Simulation summary

HSE03 predicts that ordered Sc0.75Ga0.25N (#65) has a calculated band gap of 1.36 eV. DD-r2SCANH predicts that CsF7InLu (#38) has a calculated band gap of 10.24 eV. SG4 gives ordered Sn0.5Ge0.125Si0.375 (#8) a calculated band gap of 0.25 eV. rVV10 gives YScZr (I4mm) a calculated band gap of 0.00 eV. HSE06 hybrid DFT gives ordered Si0.5Ge0.25Sn0.25 (#156) (remark: doubtful) a calculated band gap of 0.27 eV. DFT-LDA gives Ge2LaPdSi (#107) ((100) plane strained biaxially by +1%) a calculated band gap of 0.00 eV. DFT (PBEsol) gives Al6CuIr2 (#164) a calculated band gap of 0.00 eV. r2SCAN+SOC predicts that AlRu3TaZn (#139) has a calculated band gap of 0.00 eV. r2SCAN+D4 predicts that Ba2Lu2O5 (#123) ((001) plane strained biaxially by +3%) has a calculated band gap of 2.45 eV. r2SCAN meta-GGA gives Ir5V (#123) (using the VPt5 cell parameters) a calculated band gap of 0.00 eV. HLE16 predicts that In2Te5 (diindium pentatelluride) (#87) ((001) plane strained biaxially by -3%) has a calculated band gap of 1.34 eV. PBE0 predicts that ordered AlP0.5Sb0.5 (#156) (pressurized to 4 GPa) has a calculated band gap of 1.68 eV. r2SCAN meta-GGA predicts that ScTaO4 (scandium tantalate) (#109) (using the GaTaO4 cell parameters) has a calculated band gap of 3.93 eV. SCAN+rVV10 predicts that HfSi2 (hafnium disilicide) (#181) has a calculated band gap of 0.00 eV. In experiments on HfSi2 (Cmcm), the band gap is 0 eV (metallic, no gap). HSE06 hybrid DFT gives In2Ga2TiN5 (R3m) (on the lattice of In2Ga2AlN5) a calculated band gap of 0.00 eV. PBEsol+D3 gives SiC (Cmmm) (+6.75% shear strain between [010] and [100]) a calculated band gap of 0.00 eV. In experiments on unstrained SiC (6-layer polytype, P63mc), the band gap is 3.02 eV (an indirect gap, less the exciton's binding energy, at 4.2 K, by photoluminescence).